MgCd4S3Se2 in R3m was studied in PET-OMAD-S (machine-learned potential), where its frequency of the lowest Γ-point optical mode (negative values denote imaginary frequencies) equals 24.18 1/cm. RhCu4Al7 in Cmm2 (at 16 GPa) was studied in SCAN, where its D(E) averaged from about 0.4 eV below to about 0.4 eV above E_F equals 0.291 states/eV per atom. α-cristobalite silicon(IV) oxide in P41212 was studied in BEEF-vdW, where its C33 equals 47.74 GPa, its C44 equals 71.49 GPa, its polycrystalline Poisson's ratio ν (Hill average) equals -0.132, its longitudinal sound velocity v_l (polycrystalline) equals 5.722 km s⁻¹, its speed of sound (shear waves, polycrystal) equals 4.275 km s⁻¹ and its elastic Debye temperature θ_D equals 561.4 K. Experimentally, it has a C33 of 42.4 GPa (Brillouin scattering), a C44 of 67.2 GPa (single crystal, Brillouin scattering), a Poisson's ratio of -0.16 (α-cristobalite, average over directions) and a Debye temperature of 475 K (α-cristobalite, calorimetric, low-temperature limit, approximate). Experimentally, SiO2 (amorphous) has a transverse speed of sound of 3.76 km/s. Experimentally, SiO2 (amorphous, fused quartz) has a longitudinal speed of sound of 5.96 km/s. Sr2Ni3O8 in C2/m was studied in PET-OMat-S+D3(BJ) (machine-learned potential), where its VRH shear modulus G equals 39.87 GPa, its E_VRH equals 106.4 GPa, its polycrystalline Poisson's ratio ν (Hill average) equals 0.335, its longitudinal sound velocity v_l (polycrystalline) equals 5.634 km s⁻¹, its speed of sound (shear waves, polycrystal) equals 2.808 km s⁻¹ and its elastic Debye temperature θ_D equals 408.5 K.